Q: What does GGA-PBEsol give for Mg2Cu4SiGeS8 [Amm2]?
A: The average volume per atom is 19 Å³/atom.

Task: estimate the HSE06 hybrid DFT result for In4AgNi2 [R-3m].
Answer: average volume per atom 20 Å³/atom

Q: What does GGA-PBEsol give for In4Cs4As3P [P1]?
A: The average volume per atom is 34 Å³/atom.

Task: estimate the Tersoff (force field) result for hexagonal-diamond Ge [P63/mmc].
Answer: average volume per atom 23 Å³/atom
Experiment gives Ge (Fd-3m) a volume of 22.64 Å³/atom (298 K, diffraction).

Q: What does r2SCAN meta-GGA give for TiZr2Hf2O10 [R3m]?
A: The average volume per atom is 11 Å³/atom.

Q: What does GGA-PBEsol give for CrSn2Te2F2 [P-4m2] (remark: not the ground state)?
A: The average volume per atom is 22 Å³/atom.

Q: What does SevenNet-0 (machine-learned potential) give for In4PdNi2 [R-3m]?
A: The average volume per atom is 19 Å³/atom.

Q: What does DFT-LDA give for CsRb3P2I10 [Pmm2]?
A: The average volume per atom is 41 Å³/atom.

Q: What does GGA-PBEsol give for PbGe4Se3Te2 [I4mm]?
A: The average volume per atom is 25 Å³/atom.

Task: estimate the WC result for PdK2H6 [Fm-3m].
Answer: average volume per atom 15 Å³/atom

Task: estimate the r2SCAN meta-GGA result for V2Mg3S8 [R-3m].
Answer: average volume per atom 22 Å³/atom

Q: What does optPBE-vdW give for Hf2NbSe2Te4 [P3m1]?
A: The average volume per atom is 29 Å³/atom.

Q: What does r2SCAN meta-GGA give for Zn8Ta [I4/mmm]?
A: The average volume per atom is 15 Å³/atom.

Q: What does PET-OMat-S (machine-learned potential) give for Sn4Si3 [R3m] (+2% biaxial strain in the (0001) plane)?
A: The average volume per atom is 30 Å³/atom.

Task: estimate the PBEsol+D3(BJ) result for La2Cs2SSe3 [P3m1].
Answer: average volume per atom 33 Å³/atom

Task: estimate the PET-MAD-S 1.6 (machine-learned potential) result for V2ZrC2 [Immm].
Answer: average volume per atom 13 Å³/atom

Q: What does rev-vdW-DF2 give for Pd2Te3 [R-3m]?
A: The average volume per atom is 24 Å³/atom.

Q: What does GGA-PBEsol give for IrF4 [Fdd2] (at 2.5 GPa)?
A: The average volume per atom is 12 Å³/atom.

Task: estimate the GGA-PBEsol result for Pd6NiBi [P4/mmm].
Answer: average volume per atom 15 Å³/atom

Task: estimate the MACE-MPA-0 (machine-learned potential) result for Sn2Ge3C [P3m1].
Answer: average volume per atom 23 Å³/atom

Q: What does GGA-PBEsol give for Cd4MgS3Te2 [R3m] (+3% uniaxial strain along [0001])?
A: The average volume per atom is 28 Å³/atom.

Q: What does PET-OMat-S (machine-learned potential) give for Al5Ir [P4/mmm]?
A: The average volume per atom is 16 Å³/atom.

Q: What does MACE-MPA-0 (machine-learned potential) give for CrV6Ge [Pm-3]?
A: The average volume per atom is 13 Å³/atom.

Q: What does GGA-PBEsol give for Ti3MgN [Pm-3m]?
A: The average volume per atom is 14 Å³/atom.